{"compound": "Al3Ga3N4As2", "space_group": "P3m1", "system": "+1.6% biaxial strain in the (0001) plane", "method": "PET-OMat-S (machine-learned potential)", "volume [Å³ per atom]": 14.8}
{"compound": "ordered SnS1.75Se0.25", "space_group": "#8", "system": "[001] axis strained uniaxially by +2%", "method": "LDA", "volume [Å³ per atom]": 22.0}
{"compound": "YAl3B2N6", "space_group": "#8", "method": "rev-vdW-DF2", "volume [Å³ per atom]": 10.7}
{"compound": "rutile molybdenum dioxide", "space_group": "#136", "system": "under a pressure of 5 GPa, starting symmetry P-421m", "method": "PET-OMat-S (machine-learned potential)", "volume [Å³ per atom]": 11.7, "measured": "MoO2 (P42/mnm) at ambient pressure: volume = 11.02 Å³/atom (diffraction)"}
{"compound": "In2Ga3AlAs6", "space_group": "#1", "system": "+2.4% (001) biaxial strain", "method": "PET-OMAD-S (machine-learned potential)", "volume [Å³ per atom]": 25.4}
{"compound": "In2AlN3", "space_group": "#164", "method": "vdW-DF-cx", "volume [Å³ per atom]": 11.4}
{"compound": "Ga4SnO8", "space_group": "#12", "system": "+1.5% (100) biaxial strain", "method": "PBE", "volume [Å³ per atom]": 12.2}
{"compound": "h-boron nitride", "system": "[11-20] axis strained uniaxially by -0.8%", "method": "GFN1-xTB (tight binding)", "volume [Å³ per atom]": 9.1, "measured": "unstrained BN (P63/mmc): volume = 9.04 Å³/atom (diffraction)"}